First-principles data

Ba3Zr2HfO9 [P4/mmm] by SevenNet-0 (machine-learned potential) => elastic modulus C44 83.71 GPa, Poisson's ratio (Hill) 0.256, longitudinal sound speed in the polycrystalline material 6.435 km/s, transverse wave speed c_T in a polycrystalline solid 3.687 km/s, Debye temperature from elastic wave velocities 492.2 K
Pb2Sn2Se3S [I4/mmm, No. 139], at 1 GPa by DFT-HSE06 => computed E_g 0.0 eV
Ta3Zr2C5 [I4/mmm, No. 139] by DFT-PBEsol => formation energy from the elements -0.8 eV atom⁻¹
Mg2CdZnO4 [P4/mmm, No. 123], -1% biaxial strain in the (110) plane by HSE06@PBE => computed E_g 1.7 eV
PrNi5Sn [P6_3/mmc, No. 194] by DFT-PBE (remark: 4f levels left out) => computed gap between occupied and unoccupied bands at the sampled k-points (may overestimate the band gap, reported as 0 below 0.1 eV) 0.00 eV
ordered Ge0.5Si2.5N4 [Pm, No. 6], +1.2% biaxial strain in the (010) plane by DFT-PBEsol => mean atomic volume 11 Å³ per atom
Hf3ScTi4Si8 [Pm], +2.4% biaxial strain in the (001) plane, other dimensions held by DFT-PBE => N(E) within ~0.4 eV of E_F 0.432 states/eV per atom
KNaZn2F6 [Fm-3m, No. 225], +1.5% uniaxial strain along [001] by DFT-PBE => mean atomic volume 14 Å³ per atom
BaCu3Ru4O12 [Im-3, No. 204] by SevenNet-l3i5 (machine-learned potential) => VRH shear modulus G 68.31 GPa, Young's modulus E in the Hill approximation 184.5 GPa, elastic modulus C11 320.7 GPa, elastic modulus C12 147.9 GPa, elastic modulus C44 58.33 GPa, Poisson's ratio (Hill) 0.350
RbCuAlN2 [P-4m2, No. 115], +0.5% biaxial strain in the (001) plane by PET-OMat-S (machine-learned potential) => mean atomic volume 17 Å³ per atom
MoSSe [P-3m1, No. 164] by PBE+D3(BJ) => formation energy from the elements -0.8 eV atom⁻¹
Mg2Cd2Se3Te [Cm] by GLLB-SC => computed E_g 2.2 eV
Rb2SrPbBr6 [P2_1/c, No. 14] by DFT-PBE => formation energy from the elements -1.7 eV atom⁻¹
W2TiRuO8 [Pm] by DFT (LDA) => computed E_g 0.0 eV
NaGa4 [I4/mmm, No. 139], +1% uniaxial strain along [001] by PET-OMat-S (machine-learned potential) => frequency of the lowest Γ-point optical mode (negative values denote imaginary frequencies) 58.49 cm-1
K4ZnHgCl8 [Pm, No. 6] by SevenNet-l3i5 (machine-learned potential) => frequency of the lowest Γ-point optical mode (negative values denote imaginary frequencies) -34.32 cm-1
La3ScBr3 [Pm-3m, No. 221] by PET-OMat-S (machine-learned potential) => formation energy from the elements -1.0 eV atom⁻¹
ordered W0.25Mo0.75Te2 [Pmm2, No. 25] by rVV10 => a-axis length 3.599 Å, b 14.23 Å, c-axis length 6.233 Å, ρ 7.765 g cm⁻³, mean nearest-neighbour distance 2.765 Å, shortest Mo–X distance (X in the first shell) 2.765 Å
Re [P6_3/mmc, No. 194], +2% uniaxial strain along [0001] by EAM (force field) (remark: without LO-TO splitting) => highest Γ-point phonon frequency 237 cm-1
Sr2RuFeO6 [P4/mmm, No. 123], +0.75% uniaxial strain along [110] by revPBE+U (remark: doubtful: the cell isn't fully relaxed) => N(E) within ~0.2 eV of E_F 0.620 states/eV per atom, spin polarization near the Fermi level 8.16 %, max. atomic spin moment m_s 4.253 μB, energy difference ΔE with respect to the unstrained lattice 14.70 meV atom⁻¹, axial stress under uniaxial loading (tensile positive) 1.800 GPa
ordered Ta0.5Nb0.5N [Pmm2, No. 25], +1.2% biaxial strain in the (100) plane by DFT-PBE => a-axis length 2.879 Å, b 2.992 Å, c-axis length 15.54 Å, ρ 11.23 g cm⁻³, mean nearest-neighbour distance 2.243 Å, shortest Ta–X distance (X in the first shell) 2.227 Å
VAsBr [Cmmm, No. 65] by HSE03 => max. atomic spin moment m_s 2.170 μB
Ga2O3 [P-3m1, No. 164] by CHGNet 0.3.0 (machine-learned potential) (remark: doubtful: it relaxed to a cell whose proportions differ from the given one's by over 8%) => elastic modulus C44 2.42 GPa, Poisson's ratio (Hill) 0.378, longitudinal sound speed in the polycrystalline material 3.506 km/s, transverse wave speed c_T in a polycrystalline solid 1.551 km/s, Debye temperature from elastic wave velocities 223.0 K [observed: Ga2O3 (C2/m): Debye temperature = 562 K (single crystal, from elastic constants measured by resonant ultrasound spectroscopy); Ga2O3 (β, C2/m): Poisson's ratio = 0.295 (single crystal)]
MnCoTiO4 [Cmcm] by PBE+U => a-axis length 5.975 Å, b 8.873 Å, c-axis length 6.550 Å